Calculated properties

Crystal  Symmetry  System  Method  Remark  Result  experiment
La3Pt2Cu  Pnma  (101) surface  RPBE  on (101), next to La  ΔE‡(N2* dissociation, RPBE) 0.93 eV  -
yttrium ruthenium oxide (Y3RuO7)  C2221  -  r²SCAN  -  total magnetic moment per atom 0.00 μB/atom  -
SrAs2O6  P-31m  (11-22) face  r²SCAN  -  surface energy σ 0.79 J/m²  -
GaAl15Sb16O48  R3  -  optB86b-vdW  -  crystallographic density D_x 4.67 g/cm³; signed distance to the hull of all other phases (positive above) 15 meV atom⁻¹  -
cubic cobalt monoxide  Fm-3m  -  r²SCAN  -  maximum on-site magnetic moment 2.51 μ_B; magnetization 0.00 T  ordered moment 3.8 μB (NaCl type, for Co, extrapolated to 0 K)
Cu2In2TeS3  C2  -  QSGW with the vertex  -  vertex-corrected QSGW direct band gap 1.20 eV  -
MnFeSn4 intermetallic  I422  -  r²SCAN  -  formation energy from the elements 0.07 eV atom⁻¹  -
potassium silver niobium sulfide (K2AgNbS4)  Fddd  (001) face  the study of adsorption in HSE06 (starting from r2SCAN+rVV10's structures)  -  CO adsorption energy (HSE06) -0.14 eV  -
cesium silver niobium sulfide (Cs2AgNbS4)  Fddd  -  r²SCAN  -  volume 33.2 A^3/atom  volume 32.21 Å³/atom (diffraction)
Ca3AsP2  P-62m  -  r²SCAN  -  total magnetic moment per atom 0.00 μB/atom  -
BaSrMgWO6  F-43m  (100) face  PBEsol  -  surface energy σ 1.19 J/m²  -
Mo7TeBr16Cl8  Cm  -  r2SCAN+U+rVV10  the magnetic order is undecided  maximum on-site magnetic moment 2.13 μ_B; magnetization 0.03 T; ferromagnetic stabilization energy relative to the lowest competing magnetic order -102 meV per magnetic atom  -
Fe4Al3 intermetallic  I4/mmm  -  r²SCAN  -  lowest antisite pair formation energy 0.26 eV  -
CuScW2O8  C2/c  -  r²SCAN  -  formation energy of a surface O vacancy 4.71 eV  -
CaAuIn intermetallic  Pnma  (112) face  r2SCAN+rVV10  -  workfunction 3.71 eV  -
Sc4AlN3  P63/mmc  -  r²SCAN  -  modulus of elasticity in shear 111 GPa; elastic modulus 267 GPa  -